{"formula": "monoclinic Cu2SnTe3", "sg": "Cm", "xc": "HSE06", "density of states within about 0.4 eV of the Fermi level [states/eV per atom]": 0.060}
{"formula": "orthorhombic ZnHg2Te3", "sg": "Cmc21", "xc": "PBEsol", "energy of mixing from ZnTe and HgTe in the P63mc structure [meV/atom]": 3.329}
{"formula": "triclinic Y6Ge2SbSe3", "sg": "P-1", "case": "neutral point defect Sb_{Se} (site 1 of 2), 36-atom supercell, elemental reference states", "xc": "rMS-RPBEl", "remark": "doubtful: it includes the strain energy of another functional's geometry", "formation energy [eV]": 1.62}
{"formula": "orthorhombic BaYb2NiO5", "sg": "Immm", "xc": "HSE06", "remark": "doubtful: the pseudopotential, basis or grid may have caused an error", "volume [Å³ per atom]": 13.0, "lab value": "volume 13.11 Å³/atom (diffraction)"}